VRuN (I-4m2) by r²SCAN → mean atomic volume 10.8 A^3/atom
fluorite-type cobalt disilicide, under uniaxial strain of -0.5% in the [111] direction by GFN1-xTB (tight binding) → mean atomic volume 13.7 A^3/atom; vs expt.: unstrained CoSi2 (Fm-3m): volume 12.87 Å³/atom (diffraction)